DFT results

We ran GGA-PBEsol on a neutral O vacancy in rutile SnO2 in P42/mnm (24-atom cell) and found that its calculated widest DOS gap near the Fermi level EF is 1.055 eV and its calculated energy gap between occupied and unoccupied states is 1.055 eV. As measured, undoped SnO2 (rutile, P42/mnm) has a band gap of 3.8 eV (powder, UV-vis-NIR diffuse reflectance).
When a neutral Si vacancy in Ge2SiN4 in I-42d (28-atom cell, from the pure elements) is calculated with PET-OMat-S (machine-learned potential), the formation enthalpy is 10.09 eV.
We ran r2SCAN+rVV10 on the (101̄0) facet of WN (tungsten mononitride) in P6₃mc (10.0 Å film) and found that its density of states within about 0.4 eV of the Fermi energy is 0.565 states/eV per atom.
When Ta₃NbW₂C₆ in P6̄2m is calculated with GGA-PBE, the calculated bandgap energy is 0.00 eV.
We ran PET-OMAD-S (machine-learned potential) on a neutral Zr-on-Rh antisite in Zr2Rh in I4/mcm (24-atom cell, Rh-rich) and found that its formation enthalpy is 3.58 eV.
When a neutral Si vacancy (next to 4 Hf, 2 Si and 3 Zr) in HfZrSi2 in Pmn21 (32-atom cell, from the pure elements) is calculated with GGA-PBEsol, the formation enthalpy is 2.99 eV.
We ran PET-OMat-S (machine-learned potential) on Ni₃PdGe₂Si₂ in Pm and found that its V/N is 13.6 Å³/atom.
We ran GGA-PBEsol on NaBeAs in P6₃/mmc and found that its calculated bandgap energy is 1.25 eV.
When the SrCaGe (001) surface in Pnma (13.8 Å film) is calculated with GGA-PBE, the electron affinity is 2.41 eV.
When the InAl₂P₃ (100) surface in Cmc2₁ (6.0 Å film) is calculated with HSE06@PBE, the electron affinity is 4.24 eV.
We ran GGA-PBE on PdNiGe in Amm2 and found that its cell parameter a is 3.455 angstrom, its lattice parameter b is 11.09 angstrom, its lattice parameter c is 6.541 angstrom, its calculated density is 9.455 g/cm3, its average nearest-neighbour interatomic distance is 2.422 angstrom and its minimum interatomic distance is 2.367 angstrom. When PdNiGe (PbFCl type, P4/nmm) is measured, the density is 9.74 g/cm³ (X-ray density, X-ray diffraction).
We ran GGA-PBEsol on the (100) surface of In3Ga2As5 in Imm2 (8.4 Å film) and found that its surface formation energy is 0.57 J/m^2.